Relaxed structures from a DFT study of Re on Hf's site in HfO2 (P21/c)

They can include metastable forms and reference structures, such as a clean host or a free molecule. Learned potentials proposed many of the starting structures, and made any amorphous part.

A periodic cell (Hf23O48Re, charge -5), relaxed in r2SCAN with forces of up to 0.28 eV/Å left:
72
Lattice="5.9776 -5.1817 -5.2301 5.9776 5.1817 -5.2301 3.3847 0 10.4407" pbc="T T T"
O 8.455 0.8 -7.044
Hf 10.28 -0.206 -6.794
Hf 7.319 -2.872 -6.361
Hf 7.326 2.38 -6.333
O 9.052 -1.743 -6.099
O 10.913 1.291 -5.356
O 6.186 3.839 -5.251
O 6.278 -1.258 -5.159
O 11.359 -1.239 -5.163
O 8.064 -3.436 -4.499
O 8.05 1.748 -4.418
Hf 9.752 -2.372 -4.202
Hf 6.889 0.2 -3.736
Hf 12.127 0.298 -3.739
O 8.602 -0.856 -3.461
Re 6.976 -4.75 -3.198
O 5.011 -3.831 -2.77
O 5.332 1.33 -2.774
O 10.363 1.316 -2.762
O 5.817 -1.331 -2.567
O 10.9 -1.345 -2.563
O 5.828 3.814 -2.541
O 2.532 0.831 -1.868
O 7.609 0.814 -1.802
Hf 4.256 -0.259 -1.57
O 12.599 0.567 -1.628
Hf 9.379 -0.247 -1.543
Hf 6.513 -3.037 -1.356
Hf 6.459 2.37 -1.108
O 3.079 -1.761 -0.861
O 8.172 -1.826 -0.876
O 8.19 3.41 -0.853
O 9.98 1.238 -0.175
O 4.882 1.282 -0.181
O 7.634 -4.221 -0.016
O 10.49 -1.263 0.055
O 5.319 -1.174 0.089
O 12.288 1.727 0.733
O 7.168 1.765 0.78
Hf 8.635 -2.557 1.038
Hf 8.971 2.803 1.019
Hf 3.831 -2.306 1.092
Hf 11.148 0.195 1.444
Hf 5.994 0.21 1.501
O 12.854 -0.9 1.744
O 2.67 -0.796 1.725
O 7.838 -0.704 1.653
O 7.762 4.25 1.829
O 6.83 -2.978 1.876
O 9.566 -3.956 2.376
O 9.591 1.332 2.439
O 4.448 1.367 2.44
O 10.02 -1.408 2.682
O 4.904 -1.28 2.709
O 10.1 3.812 2.669
O 6.776 0.857 3.371
Hf 8.514 -0.228 3.602
Hf 3.018 -0.036 3.625
Hf 8.5 4.915 3.709
Hf 5.664 -2.813 3.954
Hf 5.571 2.362 4.1
O 7.317 -1.681 4.343
O 7.313 3.364 4.38
O 9.01 -3.812 4.868
O 4.119 1.255 5.049
O 9.151 1.203 5.054
O 4.564 -1.335 5.357
O 6.387 1.684 5.989
Hf 8.103 -2.428 6.219
Hf 8.097 2.827 6.242
Hf 5.179 0.176 6.645
O 6.915 -0.893 6.972

A periodic cell (Hf23O48Re, charge -4, atomic moments summing to 1 μB), relaxed in r2SCAN with forces of up to 0.51 eV/Å left:
72
Lattice="5.9776 -5.1817 -5.2301 5.9776 5.1817 -5.2301 3.3847 0 10.4407" pbc="T T T"
O 8.474 0.822 -7.056
Hf 10.242 -0.213 -6.791
Hf 7.299 -2.865 -6.356
Hf 7.323 2.389 -6.331
O 9.034 -1.735 -6.08
O 10.923 1.296 -5.393
O 6.257 -1.252 -5.158
O 11.345 -1.235 -5.171
O 6.193 3.848 -5.245
O 8.046 -3.441 -4.462
O 8.062 1.738 -4.422
Hf 9.764 -2.367 -4.19
Hf 6.888 0.2 -3.734
Hf 12.138 0.287 -3.743
O 8.594 -0.866 -3.455
Re 6.999 -4.801 -3.255
O 5.105 -3.861 -2.828
O 5.334 1.333 -2.768
O 10.368 1.303 -2.778
O 5.811 -1.36 -2.569
O 10.904 -1.35 -2.57
O 5.828 3.837 -2.542
O 2.527 0.842 -1.851
O 7.604 0.811 -1.799
Hf 4.255 -0.254 -1.564
O 12.606 0.575 -1.635
Hf 9.373 -0.248 -1.547
Hf 6.537 -3.068 -1.368
Hf 6.454 2.367 -1.108
O 8.168 -1.842 -0.887
O 8.181 3.421 -0.858
O 3.075 -1.749 -0.846
O 9.978 1.248 -0.185
O 4.873 1.287 -0.173
O 7.648 -4.242 -0.038
O 10.482 -1.259 0.05
O 5.31 -1.168 0.099
O 12.271 1.742 0.735
O 7.163 1.772 0.776
Hf 8.634 -2.549 1.035
Hf 8.968 2.802 1.025
Hf 3.846 -2.331 1.082
Hf 11.138 0.193 1.439
Hf 6.005 0.216 1.497
O 7.84 -0.702 1.649
O 6.821 -2.981 1.845
O 12.847 -0.9 1.753
O 2.653 -0.833 1.788
O 7.763 4.247 1.834
O 9.56 -3.942 2.385
O 9.593 1.331 2.44
O 4.434 1.356 2.451
O 10.021 -1.402 2.684
O 4.892 -1.283 2.717
O 10.102 3.815 2.668
O 6.774 0.862 3.368
Hf 8.512 -0.218 3.603
Hf 3.124 -0.08 3.676
Hf 8.505 4.92 3.713
Hf 5.662 -2.826 3.947
Hf 5.584 2.373 4.102
O 7.304 -1.679 4.336
O 7.32 3.374 4.386
O 9.012 -3.806 4.888
O 9.154 1.212 5.055
O 4.132 1.264 5.052
O 4.526 -1.295 5.34
O 6.389 1.691 5.994
Hf 8.061 -2.403 6.208
Hf 8.097 2.827 6.243
Hf 5.176 0.195 6.66
O 6.899 -0.885 6.981

A periodic cell (Hf23O48Re, charge -1, atomic moments summing to 1.9 μB), relaxed in r2SCAN with forces of up to 0.17 eV/Å left:
72
Lattice="5.9776 -5.1817 -5.2301 5.9776 5.1817 -5.2301 3.3847 0 10.4407" pbc="T T T"
O 8.446 0.839 -7
Hf 10.171 -0.232 -6.742
Hf 7.265 -2.861 -6.3
Hf 7.299 2.4 -6.305
O 8.996 -1.758 -6.007
O 10.849 1.232 -5.354
O 11.302 -1.281 -5.1
O 6.217 -1.223 -5.105
O 6.214 4.005 -5.088
O 7.975 -3.521 -4.379
O 8.036 1.742 -4.407
Hf 9.807 2.76 -4.167
Hf 9.701 -2.413 -4.133
Hf 6.86 0.23 -3.704
Hf 11.98 0.192 -3.702
O 8.57 -0.874 -3.417
O 5.274 -3.879 -2.724
O 5.291 1.345 -2.731
O 10.397 1.311 -2.735
O 10.878 -1.355 -2.495
O 5.785 -1.335 -2.509
O 5.817 3.827 -2.457
O 2.484 0.845 -1.815
O 12.69 0.847 -1.82
O 7.601 0.858 -1.805
O 7.69 -4.17 -1.72
Hf 4.19 -0.23 -1.546
Hf 9.328 -0.223 -1.524
Hf 14.455 -0.18 -1.522
Hf 6.406 -2.768 -1.09
Hf 6.417 2.335 -1.065
O 3.083 -1.784 -0.855
O 8.139 -1.69 -0.784
O 8.132 3.445 -0.822
O 4.852 1.23 -0.117
O 9.968 1.248 -0.12
O 5.374 -1.264 0.099
O 10.47 -1.259 0.119
O 7.151 -3.448 0.824
O 7.177 1.705 0.804
O 12.278 1.711 0.812
Hf 8.893 -2.388 1.075
Hf 8.893 2.805 1.084
Hf 5.996 0.194 1.531
Hf 11.108 0.209 1.531
O 2.782 -0.873 1.702
O 7.733 -0.873 1.812
O 12.824 -0.892 1.83
Re 1.015 0.1 1.82
O 7.714 4.301 1.799
O 9.569 -3.882 2.42
O 4.44 1.316 2.481
O 9.55 1.332 2.487
O 4.993 -1.361 2.721
O 10.02 -1.363 2.732
O 10.033 3.84 2.72
O 6.763 0.887 3.4
Hf 3.306 -0.248 3.64
Hf 8.463 -0.226 3.702
Hf 5.577 -2.812 4.144
Hf 5.575 2.36 4.132
O 7.242 -1.673 4.433
O 7.292 3.478 4.419
O 8.95 -3.75 4.894
O 4.029 1.247 5.078
O 9.116 1.285 5.097
O 4.462 -1.273 5.329
O 6.337 1.721 6.013
Hf 8.069 -2.426 6.288
Hf 8.054 2.85 6.281
Hf 5.157 0.206 6.706
O 6.868 -0.88 7.008

A periodic cell (Hf23O48Re, charge -3), relaxed in r2SCAN with forces of up to 0.17 eV/Å left:
72
Lattice="5.9776 -5.1817 -5.2301 5.9776 5.1817 -5.2301 3.3847 0 10.4407" pbc="T T T"
O 8.427 0.814 -6.989
Hf 10.275 -0.219 -6.753
Hf 7.306 -2.886 -6.3
Hf 7.285 2.383 -6.297
O 9.021 -1.767 -6.007
O 10.809 1.229 -5.282
O 11.321 -1.309 -5.075
O 6.226 -1.237 -5.122
O 6.158 3.945 -5.136
O 7.959 -3.502 -4.438
O 8.016 1.74 -4.41
Hf 9.652 -2.439 -4.115
Hf 9.755 2.818 -4.143
Hf 6.854 0.22 -3.705
Hf 11.954 0.195 -3.714
O 8.567 -0.865 -3.405
Re 6.907 -4.882 -3.109
O 5.011 -3.787 -2.67
O 5.281 1.308 -2.739
O 10.392 1.343 -2.722
O 5.822 -1.333 -2.523
O 10.852 -1.343 -2.468
O 5.822 3.744 -2.48
O 8.139 -3.657 -1.976
O 12.708 0.9 -1.867
O 2.515 0.829 -1.837
O 7.618 0.903 -1.839
Hf 4.225 -0.273 -1.543
Hf 9.31 -0.222 -1.504
Hf 14.454 -0.202 -1.517
Hf 6.463 -2.914 -1.194
Hf 6.41 2.33 -1.062
O 3.042 -1.763 -0.829
O 8.122 3.461 -0.764
O 8.083 -1.554 -0.677
O 4.866 1.206 -0.136
O 9.969 1.241 -0.117
O 5.346 -1.295 0.101
O 10.476 -1.275 0.138
O 7.242 -3.599 0.688
O 7.215 1.64 0.782
O 12.277 1.684 0.775
Hf 8.902 -2.4 1.054
Hf 8.893 2.806 1.089
Hf 6.011 0.165 1.511
Hf 11.136 0.199 1.552
O 12.837 -0.904 1.834
O 2.647 -0.847 1.752
O 7.68 4.25 1.84
O 7.686 -0.982 1.88
O 9.579 -3.91 2.413
O 4.556 1.319 2.437
O 9.542 1.31 2.484
O 10.021 -1.382 2.722
O 4.92 -1.329 2.732
O 10.028 3.826 2.716
O 6.812 0.892 3.386
Hf 3.205 -0.183 3.602
Hf 8.474 -0.257 3.704
Hf 5.545 -2.799 4.141
Hf 5.588 2.342 4.115
O 7.235 3.509 4.434
O 7.217 -1.659 4.45
O 8.954 -3.771 4.892
O 4.061 1.248 5.081
O 9.105 1.253 5.097
O 4.474 -1.294 5.362
O 6.361 1.687 5.995
Hf 8.081 -2.433 6.268
Hf 8.073 2.846 6.281
Hf 5.171 0.193 6.7
O 6.868 -0.919 7.022

A periodic cell (Hf23O48Re, charge -2, atomic moments summing to 1 μB), relaxed in r2SCAN with forces of up to 0.11 eV/Å left:
72
Lattice="5.9776 -5.1817 -5.2301 5.9776 5.1817 -5.2301 3.3847 0 10.4407" pbc="T T T"
O 8.436 0.818 -6.994
Hf 10.239 -0.218 -6.775
Hf 7.316 -2.86 -6.284
Hf 7.299 2.396 -6.311
O 9.026 -1.743 -6.027
O 10.856 1.239 -5.312
O 6.237 3.923 -5.181
O 11.348 -1.264 -5.112
O 6.232 -1.233 -5.112
O 8.022 -3.446 -4.402
O 8.031 1.744 -4.408
Hf 9.705 -2.4 -4.157
Hf 9.759 2.818 -4.144
Hf 6.87 0.222 -3.711
Hf 11.974 0.212 -3.709
O 8.606 -0.839 -3.424
O 5.302 1.308 -2.743
O 10.405 1.34 -2.724
O 5.094 -3.798 -2.637
O 5.825 -1.331 -2.51
O 10.901 -1.331 -2.49
O 5.798 3.744 -2.482
O 2.518 0.844 -1.827
O 7.615 0.858 -1.802
O 12.718 0.871 -1.833
O 7.649 -4.271 -1.701
Hf 4.229 -0.238 -1.549
Hf 9.335 -0.218 -1.527
Hf 14.479 -0.19 -1.546
Hf 6.418 -2.81 -1.1
Hf 6.432 2.349 -1.081
O 3.078 -1.76 -0.834
O 8.16 -1.715 -0.806
O 8.157 3.454 -0.816
O 4.88 1.236 -0.126
O 9.977 1.259 -0.123
O 5.378 -1.261 0.102
O 10.473 -1.251 0.122
O 7.178 -3.447 0.825
O 7.195 1.712 0.807
O 12.285 1.713 0.793
Hf 8.905 -2.383 1.076
Hf 8.907 2.817 1.07
Hf 6.008 0.214 1.519
Hf 11.128 0.214 1.547
O 2.665 -0.87 1.783
O 7.732 -0.87 1.8
O 12.818 -0.891 1.821
Re 0.859 0.185 1.764
O 7.725 4.308 1.796
O 9.592 -3.881 2.421
O 4.452 1.332 2.484
O 9.543 1.339 2.483
O 10.019 -1.362 2.73
O 4.963 -1.338 2.717
O 10.057 3.838 2.679
O 6.768 0.891 3.398
Hf 3.356 -0.222 3.662
Hf 8.477 -0.228 3.7
Hf 5.587 -2.815 4.138
Hf 5.596 2.382 4.133
O 7.256 -1.675 4.419
O 7.281 3.513 4.419
O 8.986 -3.786 4.918
O 4.037 1.262 5.079
O 9.118 1.262 5.09
O 4.491 -1.25 5.314
O 6.358 1.729 6.004
Hf 8.098 -2.437 6.289
Hf 8.099 2.879 6.284
Hf 5.194 0.217 6.709
O 6.891 -0.889 7.007

A periodic cell (Hf47O96Re, charge -5), relaxed in r2SCAN with forces of up to 0.10 eV/Å left:
144
Lattice="-4.249 10.3634 -5.2171 -4.249 -10.3634 -5.2171 -6.8419 0 10.4537" pbc="T T T"
Re -7.512 0.433 -8.363
O -8.655 -1.356 -7.734
O -6.872 -4.33 -7.031
Hf -10.169 -0.209 -6.749
Hf -5.538 -0.002 -6.742
Hf -7.986 2.154 -6.551
Hf -8.017 -2.808 -6.307
O -6.297 -1.762 -6.003
O -6.347 3.369 -6.035
O -4.625 -8.99 -5.528
O -4.499 -3.944 -5.338
O -9.549 1.289 -5.311
O -4.403 1.26 -5.311
O -4.515 6.403 -5.337
O -6.867 0.971 -5.185
O -9.098 -1.256 -5.106
O -7.284 -3.488 -4.408
Hf -5.521 -7.603 -4.177
Hf -5.534 8.047 -4.164
Hf -10.655 -2.366 -4.138
Hf -5.55 -2.385 -4.115
Hf -5.885 2.624 -4.124
Hf -8.443 -4.991 -3.689
Hf -3.347 -4.987 -3.701
Hf -3.371 0.211 -3.712
Hf -8.333 0.294 -3.699
Hf -8.449 5.406 -3.71
Hf -3.4 5.359 -3.72
O -6.642 4.48 -3.508
O -6.755 -6.088 -3.409
O -11.854 -0.894 -3.415
O -6.745 -0.936 -3.337
O -7.687 2.203 -3.281
O -5.225 -9.014 -2.735
O -10.029 -3.873 -2.73
O -4.915 -3.872 -2.728
O -10.079 1.291 -2.728
O -4.983 1.264 -2.722
O -4.91 6.54 -2.73
O -4.434 -6.511 -2.536
O -9.552 -1.381 -2.503
O -4.453 3.819 -2.476
O -9.592 3.872 -2.482
O -4.441 -1.364 -2.449
O -7.731 -4.356 -1.785
O -2.614 -4.337 -1.779
O -12.823 0.843 -1.819
O -2.638 0.879 -1.837
O -7.727 6.034 -1.787
Hf -5.977 4.981 -1.557
Hf -5.979 -5.438 -1.524
Hf -6.016 -0.275 -1.457
Hf -11.083 -0.22 -1.522
O -7.855 0.55 -1.549
Hf -8.788 2.325 -1.217
Hf -8.907 -2.833 -1.079
Hf -3.78 -2.823 -1.074
Hf -3.803 2.364 -1.099
Hf -8.879 7.553 -1.069
O -7.18 -6.922 -0.806
O -7.134 -1.86 -0.794
O -12.288 -1.733 -0.799
O -2.143 -1.667 -0.803
O -7.139 3.459 -0.833
O -2.117 3.499 -0.813
O -7.171 8.635 -0.797
O -10.465 -3.944 -0.108
O -5.353 -3.905 -0.116
O -10.452 1.254 -0.125
O -5.377 1.258 -0.115
O -10.467 6.441 -0.107
O -5.343 6.436 -0.128
O -9.975 -6.444 0.129
O -4.931 -6.356 0.133
O -9.974 -1.269 0.116
O -9.99 3.932 0.116
O -4.875 3.927 0.131
O -4.889 -1.246 0.156
O -8.133 -8.646 0.803
O -13.305 -3.456 0.835
O -8.17 -3.473 0.836
O -3.057 -3.412 0.816
O -13.28 1.727 0.785
O -3.072 1.716 0.781
O -8.165 1.756 0.808
O -8.152 6.894 0.818
Hf -6.374 -7.559 1.083
Hf -6.444 -2.398 1.109
Hf -11.598 -2.298 1.139
Hf -11.576 2.771 1.075
Hf -6.454 2.802 1.084
Hf -9.369 0.224 1.538
Hf -4.194 0.221 1.545
Hf -9.353 5.387 1.537
Hf -9.347 -4.965 1.556
O -7.637 -6.066 1.813
O -7.609 -0.859 1.786
O -2.508 -0.888 1.823
O -12.684 -0.786 1.807
O -12.723 4.302 1.835
O -7.615 4.32 1.803
O -5.783 -3.85 2.504
O -10.931 -3.842 2.509
O -5.785 1.33 2.484
O -10.904 1.359 2.516
O -10.912 6.516 2.513
O -10.439 -6.532 2.731
O -10.371 -1.333 2.729
O -5.311 -1.348 2.74
O -5.314 3.83 2.737
O -10.413 3.854 2.746
O -10.389 9.024 2.684
O -8.609 -4.297 3.433
O -3.501 0.83 3.445
O -8.565 0.89 3.401
O -8.593 6.038 3.429
Hf -11.995 -5.409 3.702
Hf -6.886 -5.419 3.709
Hf -6.877 -0.221 3.684
Hf -6.88 4.965 3.703
Hf -11.994 4.903 3.751
Hf -9.823 -2.752 4.141
Hf -4.632 2.357 4.138
Hf -9.772 -8.055 4.16
Hf -9.788 2.362 4.166
Hf -9.786 7.586 4.162
O -8.064 -6.903 4.417
O -8.05 -1.717 4.419
O -8.038 3.458 4.425
O -6.202 1.248 5.08
O -10.92 9.035 5.208
O -10.831 -6.424 5.324
O -5.732 -1.262 5.324
O -10.852 3.909 5.335
O -10.801 -1.337 5.463
O -9.009 -3.479 6.043
O -8.964 1.683 6.029
Hf -7.308 -2.378 6.31
Hf -7.291 2.803 6.306
Hf -5.055 0.208 6.726
O -8.475 -0.883 7.037
O -8.491 4.299 7.019
O -6.612 1.307 7.656
Hf -7.717 -0.214 8.923

A periodic cell (Hf47O96Re, charge -4, atomic moments summing to 1 μB), relaxed in r2SCAN with forces of up to 0.11 eV/Å left:
144
Lattice="-4.249 10.3634 -5.2171 -4.249 -10.3634 -5.2171 -6.8419 0 10.4537" pbc="T T T"
Re -7.485 0.395 -8.414
O -8.648 -1.329 -7.74
O -6.875 -4.324 -7.035
Hf -10.198 -0.214 -6.744
Hf -7.957 2.119 -6.564
Hf -8.028 -2.812 -6.309
O -6.345 3.351 -6.053
O -6.307 -1.754 -6.012
O -4.617 -8.986 -5.509
O -4.503 -3.935 -5.343
O -9.535 1.289 -5.347
O -4.383 1.256 -5.326
O -4.515 6.407 -5.339
O -6.847 0.946 -5.209
O -9.11 -1.253 -5.114
O -7.291 -3.485 -4.416
Hf -5.559 -7.58 -4.191
Hf -5.54 8.046 -4.171
Hf -10.663 -2.365 -4.135
Hf -5.557 -2.392 -4.113
Hf -5.881 2.629 -4.133
Hf -8.455 -4.987 -3.69
Hf -3.351 -4.99 -3.702
Hf -3.362 0.216 -3.707
Hf -8.331 0.288 -3.706
Hf -8.451 5.406 -3.715
Hf -3.404 5.36 -3.722
O -6.642 4.481 -3.516
O -6.763 -6.08 -3.412
O -11.862 -0.896 -3.41
O -6.75 -0.943 -3.339
O -7.686 2.199 -3.312
O -5.137 -9.046 -2.795
O -10.034 -3.87 -2.73
O -4.919 -3.881 -2.731
O -10.077 1.287 -2.743
O -4.982 1.267 -2.733
O -4.912 6.553 -2.729
O -4.437 -6.543 -2.544
O -9.556 -1.38 -2.5
O -4.442 -1.369 -2.459
O -4.456 3.824 -2.484
O -9.593 3.87 -2.486
O -7.732 -4.352 -1.788
O -2.621 -4.346 -1.779
O -12.825 0.852 -1.814
O -2.639 0.881 -1.832
O -7.731 6.036 -1.791
O -7.852 0.557 -1.563
Hf -5.985 4.982 -1.561
Hf -5.978 -5.44 -1.524
Hf -6.017 -0.277 -1.462
Hf -11.087 -0.218 -1.525
Hf -8.79 2.325 -1.227
Hf -8.905 -2.833 -1.079
Hf -3.781 -2.823 -1.075
Hf -3.816 2.366 -1.108
Hf -8.889 7.55 -1.074
O -7.182 -6.919 -0.81
O -7.14 -1.853 -0.791
O -12.295 -1.721 -0.785
O -2.14 -1.669 -0.808
O -7.141 3.455 -0.842
O -2.126 3.502 -0.822
O -7.178 8.642 -0.8
O -10.474 -3.935 -0.107
O -5.357 -3.905 -0.118
O -10.46 1.257 -0.127
O -5.381 1.256 -0.12
O -10.473 6.443 -0.108
O -5.35 6.438 -0.129
O -9.973 -6.441 0.126
O -4.928 -6.357 0.127
O -9.983 -1.267 0.134
O -9.993 3.934 0.111
O -4.88 3.929 0.126
O -4.89 -1.247 0.15
O -8.129 -8.653 0.794
O -13.301 -3.456 0.833
O -8.171 -3.476 0.835
O -3.059 -3.411 0.812
O -13.29 1.721 0.813
O -3.08 1.724 0.78
O -8.169 1.756 0.801
O -8.155 6.898 0.811
Hf -6.372 -7.557 1.075
Hf -6.446 -2.399 1.107
Hf -11.593 -2.323 1.131
Hf -11.563 2.784 1.075
Hf -6.454 2.804 1.081
Hf -9.358 0.234 1.532
Hf -4.201 0.219 1.536
Hf -9.351 5.394 1.533
Hf -9.341 -4.971 1.551
O -7.637 -6.075 1.816
O -7.62 -0.865 1.792
O -2.512 -0.889 1.825
O -12.726 4.301 1.83
O -7.619 4.32 1.799
O -12.712 -0.82 1.853
O -5.788 -3.851 2.504
O -10.923 -3.838 2.504
O -5.783 1.329 2.483
O -10.914 1.355 2.513
O -10.918 6.514 2.511
O -10.44 -6.532 2.732
O -5.313 -1.343 2.738
O -5.317 3.832 2.733
O -10.415 3.851 2.735
O -10.396 9.025 2.686
O -10.424 -1.309 2.762
O -8.611 -4.3 3.433
O -3.484 0.847 3.429
O -8.568 0.896 3.397
O -8.596 6.046 3.423
Hf -12 -5.403 3.696
Hf -6.887 -5.421 3.708
Hf -6.879 -0.219 3.686
Hf -12.266 -0.057 3.749
Hf -11.996 4.906 3.746
Hf -6.881 4.971 3.698
Hf -9.816 -2.762 4.142
Hf -4.636 2.364 4.136
Hf -9.782 -8.05 4.157
Hf -9.778 2.376 4.162
Hf -9.789 7.588 4.159
O -8.074 -6.903 4.429
O -8.06 -1.712 4.421
O -8.037 3.464 4.424
O -6.204 1.252 5.082
O -10.919 9.042 5.212
O -10.85 -6.42 5.321
O -5.739 -1.259 5.323
O -10.859 3.911 5.329
O -10.84 -1.306 5.436
O -9.025 -3.468 6.045
O -8.965 1.693 6.032
Hf -7.311 -2.376 6.311
Hf -7.291 2.806 6.307
Hf -5.058 0.211 6.728
O -8.479 -0.88 7.037
O -8.491 4.307 7.015
O -6.615 1.312 7.664
Hf -7.718 -0.21 8.926

A periodic cell (Hf23O48Re, charge -4, atomic moments summing to 1 μB), relaxed in r2SCAN with forces of up to 0.43 eV/Å left:
72
Lattice="5.9776 -5.1817 -5.2301 5.9776 5.1817 -5.2301 3.3847 0 10.4407" pbc="T T T"
O 8.45 0.818 -7.006
Hf 10.249 -0.211 -6.744
Hf 7.322 -2.87 -6.333
Hf 7.303 2.415 -6.303
O 9.033 -1.749 -6.073
O 10.785 1.273 -5.301
O 6.153 3.846 -5.252
O 6.267 -1.254 -5.139
O 11.309 -1.293 -5.126
O 8.053 -3.435 -4.484
O 8.012 1.784 -4.381
Hf 9.74 -2.387 -4.163
Hf 12.116 0.271 -3.846
Hf 6.877 0.207 -3.717
O 8.619 -0.826 -3.468
Re 7.052 -4.693 -3.171
O 5.328 1.372 -2.754
O 10.395 1.344 -2.729
O 5.118 -3.815 -2.647
O 5.828 -1.316 -2.544
O 10.905 -1.34 -2.525
O 5.846 3.871 -2.495
O 2.538 0.837 -1.858
O 7.59 0.783 -1.782
O 12.703 0.817 -1.837
Hf 4.257 -0.253 -1.564
Hf 9.379 -0.217 -1.565
Hf 14.468 -0.216 -1.543
Hf 6.497 -2.906 -1.093
Hf 6.47 2.379 -1.106
O 3.076 -1.754 -0.858
O 8.239 -1.816 -0.865
O 8.292 3.275 -0.927
O 7.232 -4.746 -0.584
O 4.895 1.246 -0.153
O 10.012 1.232 -0.131
O 5.371 -1.23 0.053
O 10.502 -1.238 0.103
O 12.328 1.703 0.767
O 7.17 1.778 0.805
Hf 8.955 2.802 1.029
O 7.051 -3.103 1.117
Hf 8.907 -2.362 1.089
Hf 3.81 -2.322 1.1
Hf 5.99 0.21 1.508
Hf 11.164 0.23 1.515
O 2.716 -0.758 1.675
O 7.828 -0.703 1.72
O 12.854 -0.883 1.798
O 7.795 4.312 1.763
O 9.597 -3.877 2.412
O 4.457 1.349 2.47
O 9.586 1.364 2.472
O 10.036 -1.359 2.705
O 4.998 -1.325 2.681
O 10.088 3.856 2.683
O 6.769 0.886 3.396
Hf 3.013 -0.072 3.6
Hf 8.481 -0.214 3.666
Hf 5.579 -2.788 4.076
Hf 5.558 2.363 4.112
O 7.307 -1.703 4.354
O 7.235 3.488 4.396
O 9.013 -3.815 4.906
O 9.12 1.22 5.082
O 4.002 1.278 5.084
O 4.577 -1.319 5.374
O 6.354 1.713 5.986
Hf 8.142 -2.447 6.273
Hf 8.089 2.866 6.26
Hf 5.185 0.183 6.679
O 6.924 -0.886 6.971

A periodic cell (Hf23O48Re, charge -4, atomic moments summing to 1 μB), relaxed in r2SCAN with forces of up to 0.47 eV/Å left:
72
Lattice="5.9776 -5.1817 -5.2301 5.9776 5.1817 -5.2301 3.3847 0 10.4407" pbc="T T T"
O 8.462 0.832 -6.996
Hf 10.263 -0.218 -6.731
Hf 7.32 -2.867 -6.355
Hf 7.298 2.424 -6.295
O 9.025 -1.738 -6.069
O 10.771 1.276 -5.273
O 6.145 3.842 -5.251
O 6.27 -1.259 -5.13
O 11.289 -1.304 -5.091
O 8.061 -3.471 -4.558
O 8.004 1.806 -4.36
Hf 4.774 -2.456 -4.152
Hf 9.71 -2.405 -4.154
Hf 12.054 0.255 -3.818
Hf 6.875 0.207 -3.711
O 8.616 -0.832 -3.456
Re 7.144 -4.59 -3.102
O 5.322 1.328 -2.76
O 10.396 1.353 -2.719
O 5.167 -3.819 -2.627
O 5.827 -1.307 -2.527
O 10.908 -1.314 -2.507
O 5.76 3.787 -2.469
O 2.548 0.844 -1.876
O 7.595 0.796 -1.783
O 12.7 0.833 -1.838
Hf 4.256 -0.25 -1.558
Hf 9.378 -0.206 -1.549
Hf 14.467 -0.207 -1.54
Hf 6.503 -2.863 -1.07
Hf 6.458 2.371 -1.104
O 8.288 3.278 -0.92
O 7.127 -4.787 -0.816
O 8.236 -1.769 -0.831
O 3.071 -1.746 -0.842
O 4.899 1.242 -0.153
O 10.016 1.237 -0.117
O 5.378 -1.237 0.072
O 10.51 -1.236 0.113
O 12.337 1.708 0.781
O 7.178 1.766 0.815
O 7.111 -3.203 1.037
Hf 8.944 2.81 1.037
Hf 8.926 -2.353 1.09
Hf 3.799 -2.312 1.107
Hf 5.997 0.215 1.518
Hf 11.17 0.238 1.531
O 2.77 -0.694 1.681
O 7.805 -0.747 1.75
O 7.783 4.339 1.739
O 12.846 -0.875 1.8
O 9.609 -3.869 2.41
O 4.508 1.367 2.472
O 9.58 1.368 2.481
O 5.001 -1.325 2.706
O 10.039 -1.343 2.707
O 10.079 3.863 2.684
O 6.786 0.891 3.407
Hf 3.085 -0.092 3.616
Hf 8.483 -0.217 3.682
Hf 5.586 -2.784 4.102
Hf 5.571 2.376 4.114
O 7.307 -1.698 4.376
O 7.235 3.502 4.395
O 9.008 -3.809 4.9
O 9.128 1.218 5.091
O 3.996 1.282 5.075
O 4.564 -1.307 5.374
O 6.353 1.718 5.987
Hf 8.093 2.868 6.282
Hf 5.197 0.184 6.682
O 6.921 -0.899 6.979

A periodic cell (Hf23O48Re, charge -4, net moment 1 μB), relaxed in HSE06 with forces of up to 0.20 eV/Å left:
72
Lattice="5.9776 -5.1817 -5.2301 5.9776 5.1817 -5.2301 3.3847 0 10.4407" pbc="T T T"
O 8.476 0.823 -7.059
Hf 10.246 -0.212 -6.79
Hf 7.297 -2.867 -6.358
Hf 7.325 2.391 -6.333
O 9.032 -1.738 -6.076
O 10.925 1.294 -5.395
O 6.255 -1.251 -5.161
O 11.341 -1.24 -5.171
O 6.201 3.858 -5.239
O 8.032 -3.456 -4.455
O 8.063 1.737 -4.426
Hf 9.76 -2.376 -4.185
Hf 6.888 0.2 -3.736
Hf 12.133 0.287 -3.747
O 8.592 -0.871 -3.453
Re 7.009 -4.802 -3.238
O 5.121 -3.872 -2.839
O 5.337 1.336 -2.765
O 10.367 1.299 -2.781
O 5.808 -1.362 -2.573
O 10.9 -1.351 -2.571
O 5.837 3.845 -2.549
O 2.528 0.843 -1.855
O 7.604 0.812 -1.803
Hf 4.258 -0.254 -1.563
O 12.598 0.57 -1.636
Hf 9.372 -0.248 -1.546
Hf 6.54 -3.072 -1.373
Hf 6.456 2.371 -1.108
O 8.164 -1.842 -0.889
O 8.184 3.416 -0.859
O 3.076 -1.748 -0.844
O 9.984 1.248 -0.184
O 4.873 1.287 -0.17
O 7.649 -4.243 -0.035
O 10.475 -1.263 0.05
O 5.306 -1.168 0.1
O 12.269 1.743 0.731
O 7.164 1.769 0.775
Hf 8.634 -2.551 1.036
Hf 8.967 2.8 1.026
Hf 3.843 -2.33 1.084
Hf 11.138 0.188 1.438
Hf 6.008 0.212 1.497
O 7.849 -0.698 1.646
O 6.812 -2.973 1.849
O 12.85 -0.902 1.757
O 2.637 -0.826 1.787
O 7.762 4.249 1.832
O 9.562 -3.942 2.389
O 9.598 1.331 2.442
O 4.439 1.352 2.455
O 10.023 -1.399 2.68
O 4.879 -1.278 2.718
O 10.098 3.818 2.666
O 6.776 0.864 3.367
Hf 8.514 -0.216 3.604
Hf 3.125 -0.079 3.682
Hf 8.505 4.925 3.711
Hf 5.661 -2.824 3.946
Hf 5.585 2.376 4.101
O 7.306 -1.678 4.336
O 7.324 3.377 4.387
O 9.011 -3.805 4.888
O 9.158 1.215 5.056
O 4.132 1.268 5.058
O 4.52 -1.293 5.334
O 6.392 1.692 5.992
Hf 8.061 -2.407 6.208
Hf 8.101 2.829 6.242
Hf 5.175 0.194 6.658
O 6.901 -0.885 6.982
